DFT results

At the MACE-MPA-0 (machine-learned potential) level, Ga<sub>6</sub>O in R-3m shows a lowest optical phonon at the zone centre (negative if imaginary) of 63.57 cm⁻¹.
At the PET-OMat-S (machine-learned potential) level, Y<sub>3</sub>Sc<sub>4</sub>N<sub>7</sub> in Cm (remark: without LO-TO splitting) shows a highest zone-center phonon frequency of 593 cm-1.
At the GFN1-xTB (tight binding) level, AlB7N8 in Cmm2 (-1% uniaxial strain along [100]) (remark: doubtful) shows a hole mass (harmonic mean over directions) of 1.021 m_e.
At the GFN1-xTB (tight binding) level, GaAl2As3 in I-4m2 (+1% uniaxial strain along [001]) shows an energy relative to the unstrained cell of 0.359 meV/atom and a uniaxial stress, positive in tension of 0.507 GPa.
At the PBE+D3(BJ) level, W3MoSe6Te2 in P3m1 shows a lattice constant a of 3.333 Å, a lattice constant c of 26.05 Å, a density of 9.120 g/cm³, a mean distance to the nearest neighbour of 2.569 Å, a shortest distance from W to its first shell of neighbours of 2.538 Å and a longest distance from W to its first shell of neighbours of 2.710 Å.
At the rigid-ion Morse (force field) level, GeZrO<sub>4</sub> in Cmmm (remark: without LO-TO splitting) shows a highest zone-center phonon frequency of 956 cm-1. Experimentally, GeZrO4 (I41/a) has a highest zone-centre phonon of 802 cm⁻¹ (powder, Raman spectroscopy).
At the DFT (PBE) level, MnCo<sub>2</sub>Fe<sub>3</sub> in P4/mmm shows a density of states within about 0.2 eV of the Fermi level of 0.863 states/eV per atom, a spin polarisation near the Fermi level of 12.65 % and a largest spin moment on one atom of 2.768 μB.
At the DFT (PBE) level, TiZrSr<sub>2</sub>O<sub>6</sub> in P4/mmm shows a formation energy of -3.20 eV/atom.
According to DFT (PBEsol), Si<sub>2</sub>GeO<sub>6</sub> in C222 (-1% biaxial strain in the (100) plane) has a volume of 14.5 Å³/atom.
At the HSE06@PBE level, AlGa<sub>7</sub>N<sub>8</sub> in Cm (-1.5% uniaxial strain along [010]) shows a theoretical band gap of 3.20 eV.
At the DFT (PBEsol) level, BaPbHf2O6 in P4/mmm (remark: doubtful) shows a hole mass (harmonic mean over directions) of 0.558 m_e.
At the r2SCAN+rVV10 level, double perovskite MoFeBa<sub>2</sub>O<sub>6</sub> in Fm-3m shows a theoretical band gap of 0.00 eV.
According to AM05, Mo<sub>2</sub>K<sub>3</sub>O<sub>7</sub>Cl in P6<sub>3</sub>/mmc (remark: doubtful: it includes the strain energy of another functional's geometry) has a formation energy of -2.08 eV/atom.
According to SCAN, Ge<sub>15</sub>Si in P3m1 (+2.4% biaxial strain in the (0001) plane) has a volume of 23.5 Å³/atom.
At the DFT (r2SCAN) level, wurtzite AlN shows a bulk modulus of 211 GPa. In the lab, AlN (P63mc) shows a bulk modulus of 210.1 GPa (wurtzite, Brillouin scattering).
At the DFT (r2SCAN) level, AlInZn<sub>2</sub>O<sub>5</sub> in P6<sub>3</sub>/mmc (-1% biaxial strain in the (0001) plane) shows a volume of 11.2 Å³/atom.
At the DFT (PBEsol) level, Sn<sub>2</sub>CdMgP<sub>4</sub> in I-4 (+2% biaxial strain in the (001) plane) shows a volume of 25.3 Å³/atom.
At the DFT (PBEsol) level, Sc2Pd3Al3 in P-4m2 (+1.5% biaxial strain in the (001) plane) shows a lattice constant a of 3.973 Å, a lattice constant c of 8.266 Å, a density of 6.238 g/cm³, a mean distance to the nearest neighbour of 2.810 Å, a shortest distance from Sc to its first shell of neighbours of 2.809 Å and a longest distance from Sc to its first shell of neighbours of 2.905 Å.
At the MACE-MPA-0 (machine-learned potential) level, HgMgO<sub>2</sub> in Amm2 shows a bulk modulus of 87 GPa.
At the HSEsol level, GeSnO4 in P63mc (on the lattice of GeTiO4) shows a theoretical band gap of 5.02 eV.
According to DFT (PBEsol), NiTiGe<sub>2</sub> in Pmn2<sub>1</sub> (-1.5% uniaxial strain along [100]) has a volume of 14.3 Å³/atom.
According to PW91, MoTaN in R3m has a density of states within about 0.2 eV of the Fermi level of 0.626 states/eV per atom and a mean Fermi velocity of 3.809 10⁵ m/s.
At the rigid-ion Morse (force field) level, Ti<sub>2</sub>SnBaO<sub>7</sub> in Imma shows a lowest optical phonon at the zone centre (negative if imaginary) of -50.60 cm⁻¹.
According to PET-MAD-S 1.6 (machine-learned potential), AlGa<sub>5</sub>N<sub>6</sub> in Cm (at 5 GPa) has a volume of 10.9 Å³/atom.
According to hybrid DFT (HSE06), InP in P6<sub>3</sub>mc (on the lattice of InAs) has a theoretical band gap of 0.56 eV. As measured, InP (P63mc) has a band gap of 1.42 eV (nanostructure, 300 K, photoluminescence).
According to GW (G₀W₀@PBE), YNaAsBr in R3m (at 6 GPa) has a theoretical band gap of 2.44 eV.
At the DFT (PBEsol) level, PbSnS<sub>2</sub> in P4/mmm (+3% shear strain between [110] and [001]) shows an energy relative to the unstrained cell of 1.326 meV/atom and a shear stress of 0.573 GPa.
At the GFN1-xTB (tight binding) level, Ga2AlP3 in C222 (+1.5% biaxial strain in the (010) plane) shows an energy relative to the unstrained cell of 3.111 meV/atom and a mean in-plane stress, positive in tension of 1.491 GPa.
At the SevenNet-0 (machine-learned potential) level, cubic perovskite ScLaO3 in Pm-3m shows a longitudinal speed of sound in a polycrystal of 6.966 km/s, a transverse speed of sound in a polycrystal of 3.879 km/s and an elastic Debye temperature of 539.4 K.
According to DFT (PBE), cubic TiBaO<sub>3</sub> in Pm-3m (+3% biaxial strain in the (001) plane) has an energy relative to the unstrained cell of 20.14 meV/atom and a mean in-plane stress, positive in tension of 7.906 GPa.
According to LAK, a two-dimensional (2D) nanosheet of MoS<sub>2</sub> (remark: doubtful: the differences between the cells may be largely numerical noise or rounding; without LO-TO splitting) has a highest zone-center phonon frequency of 461 cm-1.
At the DFT (PBEsol) level, Mo6O in P-31m shows a density of states within about 0.2 eV of the Fermi level of 0.881 states/eV per atom.